How well do first-principles methods describe LiZnP3O9 (P212121)?

Volume
- expt.: 10.94 Å³/atom (296 K, diffraction)
- calculated, r2SCAN meta-GGA: 10.98 Å³/atom